r2SCAN+rVV10 run on tetragonal ZrPdPt intermetallic [I4mm, No. 107] finished: cell volume per atom = 17.2 Å³/atom
r2SCAN run on Na2ThAs2 [Pnma] finished: cell volume per atom = 25.8 Å³/atom
r2SCAN run on matlockite-type NdOCl finished: cell volume per atom = 18.6 Å³/atom [measured: volume 18.25 Å³/atom (diffraction)]
r2SCAN+rVV10 run on orthorhombic barium cadmium oxide (BaCdO2) [Pnma, No. 62] finished: cell volume per atom = 16.7 Å³/atom [measured: volume 16.86 Å³/atom (diffraction)]
r2SCAN+rVV10 run on triclinic mercury platinum chloride (Hg2PtCl7) [P-1, No. 2] finished: cell volume per atom = 25.3 Å³/atom
r2SCAN+rVV10 run on tetragonal cesium sodium telluride (CsNaTe) [P4/nmm, No. 129] finished: cell volume per atom = 39.5 Å³/atom
r2SCAN run on orthorhombic tungsten iron phosphide (WFeP) [Pnma, No. 62] finished: cell volume per atom = 11.9 Å³/atom
r2SCAN run on tetragonal titanium niobium germanide (TiNb4Ge3) [I4/mcm, No. 140] finished: cell volume per atom = 16.4 Å³/atom
r2SCAN run on Ni4Si8H [Amm2], no spin finished: cell volume per atom = 12.6 Å³/atom
r2SCAN run on orthorhombic hafnium silicide (HfSi2) [Fddd, No. 70] finished: cell volume per atom = 16.0 Å³/atom [measured: HfSi2 (Cmcm): volume 16.23 Å³/atom (diffraction)]
r2SCAN run on rhombohedral Cl1 O1 Sc1 [R-3m, No. 166] finished: cell volume per atom = 16.9 Å³/atom
r2SCAN+rVV10 run on monoclinic Br1 Cl1 Mn1 [C2/m, No. 12] finished: cell volume per atom = 24.6 Å³/atom
r2SCAN run on Tl2AlTeI3 [P21] finished: cell volume per atom = 41.6 Å³/atom
r2SCAN+D4 run on NbIO6 [P21/c] finished: cell volume per atom = 12.4 Å³/atom
r2SCAN run on tetragonal Br3 Na7 O2 [I4/mmm, No. 139] finished: cell volume per atom = 20.1 Å³/atom
r2SCAN run on LuZrPd2 [P4/mmm] finished: cell volume per atom = 19.4 Å³/atom
r2SCAN run on Heusler Co2HfSn finished: cell volume per atom = 15.1 Å³/atom [measured: volume 15.03 Å³/atom (diffraction)]
r2SCAN run on tetragonal yttrium cobalt aluminum carbide (YCo2Al2C) [P4/mmm, No. 123] finished: cell volume per atom = 13.7 Å³/atom
r2SCAN run on triclinic Mg2B2O5 finished: cell volume per atom = 9.5 Å³/atom [measured: volume 9.57 Å³/atom (diffraction)]
r2SCAN+rVV10 run on tetragonal lead lanthanum fluoride (Pb2LaF7) [I4/mmm, No. 139] finished: cell volume per atom = 14.9 Å³/atom
r2SCAN run on tetragonal lanthanum ruthenium phosphide (LaRuP) [P4/nmm, No. 129] finished: cell volume per atom = 22.4 Å³/atom
PBE run on SrSi2 [P-3m1] finished: cell volume per atom = 23.6 Å³/atom [measured: SrSi2 (P4332): volume 23.26 Å³/atom (diffraction)]
r2SCAN run on monoclinic Bi1 Br2 O2 Y1 [P21/m, No. 11] finished: cell volume per atom = 21.6 Å³/atom
r2SCAN+rVV10 run on LaAlN2 [I-42d] finished: cell volume per atom = 14.0 Å³/atom
optB86b-vdW run on Cd2GeI6 [R-3m] finished: cell volume per atom = 35.8 Å³/atom
r2SCAN run on rhombohedral copper rhodium telluride (CuRh3Te6) [R-3, No. 148] finished: cell volume per atom = 23.1 Å³/atom
r2SCAN run on orthorhombic RhInSn intermetallic [Fmmm, No. 69] finished: cell volume per atom = 19.8 Å³/atom
r2SCAN run on orthorhombic lead mercury fluoride (PbHgF4) [Fddd, No. 70] finished: cell volume per atom = 15.7 Å³/atom
r2SCAN run on anti-K2NiF4-type K4OBr2 finished: cell volume per atom = 31.2 Å³/atom [measured: volume 31.25 Å³/atom (diffraction)]
r2SCAN run on tetragonal technetium oxide (TcO2) [P42/mnm, No. 136] finished: cell volume per atom = 11.1 Å³/atom
r2SCAN run on cubic IrPtBe2 intermetallic [Fm-3m, No. 225] finished: cell volume per atom = 11.0 Å³/atom
PBEsol run on orthorhombic ThCoSn intermetallic [Pnma, No. 62] finished: cell volume per atom = 20.6 Å³/atom